Computed values

According to r2SCAN+D4, BaMgCO3F2 [P63/m] (remark: without LO-TO splitting) has an ω$_{max}$(Γ) of 1481 1/cm.
At the MS1 level, BeAg2SnS4 [I-42m] shows a volume of 21 Å³ per atom.
According to DFT-PBEsol, CaScB$_{4}$ [P6/mmm] has a c$_{33}$ of 329.1 GPa, a c$_{44}$ of 127.7 GPa, a direction-averaged Drude plasma frequency of 3.883 eV, an ab-plane unscreened plasma frequency of 4.651 eV, a c-axis unscreened plasma energy of 1.399 eV and a (ρλ)_avg over directions of 18.61 10⁻¹⁶ Ω m².
According to DFT-r2SCAN, BAl$_{3}$AsSb$_{3}$ [R3m] (remark: without LO-TO splitting) has an ω$_{max}$(Γ) of 549 1/cm.
At the DFT-r2SCAN level, Hf$_{3}$ZrN [Pm$\bar{3}$m] shows a Poisson's ratio ν$_{H}$ in the Hill approximation of 0.272, a longitudinal wave speed c$_{L}$ in a polycrystal of 4.698 km s⁻¹, a speed of sound (shear waves, polycrystal) of 2.631 km s⁻¹ and a Θ$_{D}$ (elastic) of 331.3 K.
At the DFT-PBEsol level, RaCd$_{2}$P$_{2}$ [P$\bar{3}$m1] shows a c$_{13}$ of 32.91 GPa, a c$_{33}$ of 104.2 GPa, a c$_{44}$ of 29.93 GPa, a Poisson's ratio ν$_{H}$ in the Hill approximation of 0.255, a longitudinal wave speed c$_{L}$ in a polycrystal of 3.898 km s⁻¹ and a speed of sound (shear waves, polycrystal) of 2.237 km s⁻¹.
According to PET-MAD-S 1.6 (machine-learned potential), MgPbHgSnTe$_{4}$ [P2/m] has a wavenumber of the lowest-lying optical phonon at the Brillouin zone centre (negative if imaginary) of 25.07 1/cm.
At the DFT-HSE06 level, In$_{2}$Ga$_{2}$As$_{3}$Sb [Amm2] (with the lattice vectors of In$_{2}$Ga$_{2}$P$_{3}$Sb) shows a wavenumber of the lowest-lying optical phonon at the Brillouin zone centre (negative if imaginary) of 26.77 1/cm.
According to HISS, SrGeCl$_{6}$ [Fm$\bar{3}$m] (remark: without LO-TO splitting) has an ω$_{max}$(Γ) of 360 1/cm.
According to DFT-r2SCAN, AuNi2CdN [P4/mmm, tetragonal] has a density of states within about 0.2 eV of the Fermi energy of 0.695 states/eV per atom, a direction-averaged Drude plasma frequency of 3.587 eV, an ab-plane unscreened plasma frequency of 3.437 eV, a c-axis unscreened plasma energy of 3.871 eV, a (ρλ)_avg over directions of 12.40 10⁻¹⁶ Ω m² and a resistivity–mean free path product in the basal plane of 13.10 10⁻¹⁶ Ω m².
At the DFT-r2SCAN level, rhombohedral perovskite potassium niobate (uniaxially strained by +1.5% along [1$\bar{1}$00], zero transverse strain) shows a static dielectric constant of 30. As measured, unstrained KNbO3 (Amm2) has a static permittivity of 1000 (single crystal, component paired with r42).
According to DFT-r2SCAN, Mn2N [P63/mmc] (+3.6% biaxial strain in the (0001) plane, other dimensions held) has a nearest-neighbor distance averaged over all atoms of 1.983 Å, a minimum distance from N to its nearest neighbors of 1.983 Å and a first-shell N bond distance (max.) of 1.983 Å.
At the optB88-vdW level, SrYAl$_{4}$ [I$\bar{4}$m2] shows a density of states within about 0.2 eV of the Fermi energy of 0.686 states/eV per atom.
According to DFT-PBEsol, BaLuO$_{6}$Br [P312] (at 9 GPa) (remark: doubtful) has a direction-averaged optical dielectric constant of 4.248 and a long-wavelength refractive index n$_{∞}$ averaged over polarisation directions of 2.061.
At the MACE-MPA-0 (machine-learned potential) level, lutetium tantalate (LuTaO$_{4}$) [I$\bar{4}$m2] shows a volume of 14 Å³ per atom. Measurements on LuTaO4 (P2/c) find a volume of 11.92 Å³/atom (diffraction).
According to SevenNet-l3i5 (machine-learned potential), Sb2Ga2S5Se [C2] has a volume of 27 Å³ per atom.
According to DFT-HSE06, InGa$_{3}$AlN$_{5}$ [R3m] has a calculated band-gap energy of 2.0 eV.
According to PET-MAD-S 1.6 (machine-learned potential), wurtzite GaP [P63mc] (-1.5% biaxial strain in the (11-20) plane) has a strain-induced change in total energy of 5.005 meV per atom and an average in-plane stress (σ$_{xx}$ + σ$_{yy}$)/2 (tensile > 0) of -2.700 GPa.
According to PBE0, ordered Mg$_{0.25}$Zn$_{0.75}$S [P$\bar{4}$m2] has a calculated minimum direct band gap of 4.282 eV. Measurements on Mg0.25Zn0.75S (alloy, P63mc) find a band gap of 3.95 eV (film, 300 K, optical transmission).
At the DFT-HSE06 level, Zr5Co [P4/mmm] (remark: without LO-TO splitting) shows an ω$_{max}$(Γ) of 211 1/cm.
According to DFT-r2SCAN, Sn$_{2}$Pb$_{3}$Si$_{3}$ [Cmm2] ((001) in-plane biaxial strain of +1%) has a wavenumber of the lowest-lying optical phonon at the Brillouin zone centre (negative if imaginary) of 18.58 1/cm.
According to DFT-r2SCAN, NiWO4 [P2/c] (+3% biaxial strain in the (100) plane, other dimensions held) (remark: not the ground state) has a net magnetic moment μ of 0.3 μ_B/atom.
According to optB88-vdW, VAg [Pmma] (remark: doubtful: it includes the strain energy of another functional's geometry) has a formation energy from the elements of 0.4 eV/atom.
At the DSH level, ordered Ba$_{0.25}$Ca$_{0.75}$Se [Cmmm] shows a calculated band-gap energy of 3.5 eV.